Computed values

According to r2SCAN+rVV10, Sc3Pt4Zn2 (C2/m) has a ΔHf of -1.05 eV/atom.
According to PBEsol, AgNiPt2Ti8 (P2/m) has a ΔHf of -0.36 eV/atom.
At the RPA@r2SCAN level, GaS (Pnnm) (started as Pnnm) (remark: doubtful: it includes the strain energy of another functional's geometry) shows a ΔHf of -0.80 eV/atom. In experiments on GaS (P63/mmc), the formation enthalpy is -210 kJ/mol (298 K, thermochemical tables).
According to r2SCAN, Br3In2Na (C2/c) (C2 order with 56% unlike pairs) has a ΔHf of -1.15 eV/atom.
According to AM05, ordered In0.75Al0.25Sn (Cmmm) (remark: doubtful: it includes the strain energy of another functional's geometry) has a ΔHf of 0.05 eV/atom.
At the PBEsol level, ordered Cd0.75Zn0.25S0.75Te0.25 (P3m1) shows a ΔHf of -0.53 eV/atom.
According to r2SCAN, ordered Ti2Te2.5S0.5 (C2/m) has a ΔHf of -0.94 eV/atom.
At the PET-OMat-S (machine-learned potential) level, FeZn5 (Cmmm) shows a ΔHf of 0.00 eV/atom.